DFT results

With DFT-PBEsol, we obtain for NaScO2 [R-3m] (at 12 GPa) a lowest optical phonon at the zone centre (negative if imaginary) of -387.1 cm⁻¹.
With PET-OMat-S (machine-learned potential), we obtain for Ca2CdP2 [P3m1] a formation energy of -0.89 eV/atom.
With PBEsol+DMFT, we obtain for WRu3 [No. 221] a largest lasting moment of a d shell in the paramagnet of 0.115 μB, a largest instantaneous moment of a d shell of 1.556 μB and a mass enhancement of the quasiparticles of 1.178.
With AM05, we obtain for Sn3N4 [No. 166] a volume of 13.1 Å³/atom.
Calculations on Sr4Zr3PbO12 [No. 229] with GW (G₀W₀@HSE06) yield a calculated band gap of 4.72 eV.
With PBEsol+SOC, we obtain for CoRh2Au [No. 119] a density of states within about 0.2 eV of the Fermi level of 1.724 states/eV per atom, a largest spin moment on one atom of 1.932 μB and a largest orbital moment on one atom, in size of 0.121 μB.
With WC, we obtain for NaRbTe [No. 216] a calculated smallest direct gap of 2.023 eV.
Calculations on Sc2Te [No. 139] with DFT-r2SCAN yield a volume of 22.6 Å³/atom.
Calculations on BeCN2 [I-4m2] with DFT-PBEsol yield a lowest optical phonon at the zone centre (negative if imaginary) of 358.8 cm⁻¹, a mean electronic relative permittivity of 3.731, a long-wavelength refractive index (mean over directions) of 1.931 and a birefringence (extraordinary less ordinary index) of 0.709.
With MACE-MPA-0 (machine-learned potential), we obtain for ScMo5 [No. 12] (pressure: 3 GPa) a volume of 16.2 Å³/atom.
Calculations on Heusler TiNi2In with DFT-PBEsol yield a formation energy of -0.39 eV/atom. In the lab, it shows a formation enthalpy of -114 kJ/mol (by high-temperature direct reaction calorimetry).
With r²SCAN+rVV10, we obtain for HfTiMnIr [No. 99] (remark: doubtful: it includes the strain energy of another functional's geometry) a formation energy of -0.64 eV/atom.
With MACE-MPA-0 (machine-learned potential), we obtain for Al2CO [I-42d] a shear modulus (Hill average) of 84.26 GPa, a Young's modulus (Hill average) of 214.0 GPa, an energy relative to the P-4m2 structure of 15.98 meV/atom and a Poisson's ratio (Hill average) of 0.270.
Calculations on TiRuAl6 [No. 123] with PET-OMAD-S (machine-learned potential) yield a lowest optical phonon at the zone centre (negative if imaginary) of -76.87 cm⁻¹.
Calculations on ordered In0.2Ga0.6Al0.2P [No. 8] with DFT-r2SCAN yield a hole mass (harmonic mean over directions) of 0.396 m_e, a highest zone-centre vibration of the computed cell of 438.7 cm⁻¹ and an energy of mixing from Ga4AlP5 and In4AlP5 in the Imm2 structure of 11.97 meV/atom.
Calculations on Ta5W3 [No. 65] with AM05 yield a volume of 16.7 Å³/atom.
With optB88-vdW, we obtain for SrPt3Zn2 [P6/mmm] a formation energy of -0.85 eV/atom.
With DFT-HSE06, we obtain for Mg3N2 [P63/mmc] a calculated band gap of 2.54 eV. Experimentally, Mg3N2 (anti-bixbyite, Ia-3) has a band gap of 2.8 eV.
With DFT-PBEsol, we obtain for InMnVH6 [No. 149] a net magnetic moment of 0.11 μB/atom.
Calculations on TaCo2Cu [P4/mmm] with EAM (force field) (remark: doubtful: it relaxed to a cell whose proportions differ from the given one's by over 8%; without LO-TO splitting) yield a highest zone-center phonon frequency of 284 cm-1.
Calculations on Rb3PTe4 [No. 217] with SevenNet-l3i5 (machine-learned potential) yield a formation energy of -0.63 eV/atom.
With DFT (LDA), we obtain for Mg2NiAg [No. 123] (remark: without LO-TO splitting) a highest zone-center phonon frequency of 297 cm-1.
With DFT (LDA), we obtain for CsGaTe2 [No. 84] a bulk modulus of 12 GPa.
Calculations on MoCo2B4 [No. 71] with DFT-PBEsol yield an electron-phonon coupling constant λ of 0.171 and an electrons' mean free path at 300 K of 15.42 nm.
Calculations on Ba2Cu3AgO4 [C2/m] with DFT-PBEsol yield a longitudinal speed of sound in a polycrystal of 3.975 km/s, a transverse speed of sound in a polycrystal of 1.823 km/s and an elastic Debye temperature of 240.1 K.
With DFT-r2SCAN, we obtain for Fe3Ni [No. 194] (remark: not the ground state) a net magnetic moment of 2.35 μB/atom.
Calculations on ordered MgS0.5Se0.5 [No. 166] (ε_biax = +1% in the (0001) plane) with DFT-HSE06 yield a calculated band gap of 2.92 eV.
With MEAM (force field), we obtain for MnFe2Co3 [No. 123] (ε_biax = -2.4% in the (110) plane) a lowest optical phonon at the zone centre (negative if imaginary) of 141.4 cm⁻¹.
Calculations on tetragonal ZrO2 with DFT-PBEsol yield a volume of 11.1 Å³/atom. In experiments on it, the volume is 11.16 Å³/atom (diffraction).
Calculations on ordered SrSe0.8Te0.2 [No. 87] with PET-OMat-S+D3(BJ) (machine-learned potential) yield a shear modulus (Hill average) of 27.01 GPa, a Young's modulus (Hill average) of 66.35 GPa, an elastic constant C11 of 91.11 GPa, an elastic constant C12 of 20.58 GPa, an elastic constant C13 of 10.93 GPa and an elastic constant C33 of 99.33 GPa.
Calculations on ordered TiS0.4Se1.2Te0.4 [No. 156] (ε_biax = +2% in the (0001) plane) with r²SCAN+rVV10 (remark: without LO-TO splitting) yield a highest zone-center phonon frequency of 346 cm-1.
With mBEEF, we obtain for rhombohedral perovskite LaCuO3 (ε_[0001] = +1.2%, uniaxial) a calculated band gap of 0.00 eV.